{"formula": "RaSn2", "sg": "P-3m1", "xc": "r2SCAN", "average volume per atom [Å³ per atom]": 38.1}
{"formula": "ZnRh2Se4", "sg": "Fd-3m", "xc": "r2SCAN+rVV10", "average volume per atom [Å³ per atom]": 20.1}
{"formula": "Hf7ZrO16", "sg": "P1", "xc": "r2SCAN", "average volume per atom [Å³ per atom]": 11.2}
{"formula": "Sc2Au5Al", "sg": "P4/mmm", "xc": "r2SCAN", "average volume per atom [Å³ per atom]": 18.0}
{"formula": "Y2Sc4SiS5", "sg": "C2/m", "xc": "r2SCAN", "average volume per atom [Å³ per atom]": 19.5}
{"formula": "Ba3As", "sg": "C2/m", "xc": "r2SCAN+rVV10", "average volume per atom [Å³ per atom]": 54.9}
{"formula": "TaVO5", "sg": "Cc", "xc": "r2SCAN+U+rVV10", "average volume per atom [Å³ per atom]": 11.0, "experiment": "TaVO5 (Pnma): volume = 16.19 Å³/atom (diffraction)"}
{"formula": "Al3Ge", "sg": "Cmcm", "case": "no spin", "xc": "r2SCAN", "average volume per atom [Å³ per atom]": 19.0}
{"formula": "V2CH", "sg": "P-3m1", "xc": "r2SCAN", "average volume per atom [Å³ per atom]": 8.4}
{"formula": "Co3Ni", "sg": "Pm-3m", "xc": "r2SCAN", "average volume per atom [Å³ per atom]": 10.7}
{"formula": "Ac2HPO2", "sg": "Pbcm", "xc": "r2SCAN+D4", "average volume per atom [Å³ per atom]": 19.2}
{"formula": "Au4Sb3", "sg": "R-3m", "xc": "rev-vdW-DF2", "average volume per atom [Å³ per atom]": 22.8}
{"formula": "Sr3Ta2O8", "sg": "I41/a", "xc": "r2SCAN", "average volume per atom [Å³ per atom]": 14.5}
{"formula": "Ga2Al4Sb3As3", "sg": "I-42d", "xc": "r2SCAN+rVV10", "average volume per atom [Å³ per atom]": 25.6}
{"formula": "Cs4Hg3Zn3Ge2Se12", "sg": "C2", "xc": "r2SCAN", "average volume per atom [Å³ per atom]": 31.4}
{"formula": "2H-WTe2", "xc": "r2SCAN+D4", "average volume per atom [Å³ per atom]": 25.9}